DFT results

FeCoZnSi (F-43m) by PBE → theoretical band-gap energy 0.0 eV
rhombohedral InAlPAs (R3m), +1% biaxial strain in the (10-10) plane by HSE06@PBE → theoretical band-gap energy 1.3 eV
SrPb (Cmcm), +2% uniaxial strain along [100] by PBE+D3 → theoretical band-gap energy 0.0 eV
tetragonal RhCo<sub>4</sub> (I4/mmm) by PW91 → theoretical band-gap energy 0.0 eV
BaFe2S3 (Cmcm), on the lattice of BaFe2Se3 by PBEsol → theoretical band-gap energy 0.0 eV; vs experiment: unstrained BaFe2S3 (Cmcm): band gap 0.16 eV (Arrhenius fit of resistivity)
trigonal HfZr<sub>2</sub>CN<sub>2</sub> (P3m1) by AM05 → theoretical band-gap energy 0.0 eV
cubic PbZrO3 (Pm-3m) by PBEsol → theoretical band-gap energy 2.3 eV
cubic gallium(III) phosphide by HSE06 → theoretical band-gap energy 2.3 eV; vs experiment: band gap 2.27 eV